Calculated properties

| Crystal | Symmetry | Method | Remark | Mean atomic volume [A^3/atom] | experimental value |
|---|---|---|---|---|---|
| Al6NP3As2 | Pm, #6 | GFN1-xTB (tight binding) | - | 20 | - |
| SrMgAl4 | P6/mmm, #191 | PET-MAD-S 1.6 (machine-learned potential) | - | 22 | - |
| ScPdAuAg | I-4m2, #119 | r²SCAN+D3(BJ) | - | 17 | - |
| ordered Al1.5Ga0.5S2Se | Cm, #8 | r²SCAN-L | - | 24 | - |
| MgY2GeO6 | R-3, #148 | r2SCAN | - | 11 | - |
| Zr6RuSe2 | P-62m, #189 | HSE06 | - | 20 | - |
| ScTi3Co2Ni6 | Cm | r2SCAN | doubtful: a missing or small moment may come from starting with too little spin, or none | 12 | - |
| MgHfZnCd | Pmmm | GAM | - | 20 | - |
| C14 Mg2Lu | P6_3/mmc, #194 | r2SCAN | - | 25 | - |
| ordered BiInTe1.5S1.5 | Pm, #6 | HSE06+D3(BJ) | - | 27 | - |
| Cs2ThI6 | P-3m1, #164 | HSE06 | - | 51 | - |
| ordered Zr2.5Ti0.5Sn | Pm, #6 | PBEsol | - | 21 | - |
| Sb2Se3 (antimony selenide) | P-3m1, #164 | HSE06+D3 | - | 28 | Sb2Se3 (Pnma): volume = 26.92 Å³/atom (diffraction) |
| MgScS2 | R-3m | r²SCAN+rVV10 | - | 18 | - |
| BiSb3Si6S18 | P3, #143 | PBEsol | - | 25 | - |
| HfV2MoO6 | R3, #146 | PBEsol | - | 11 | - |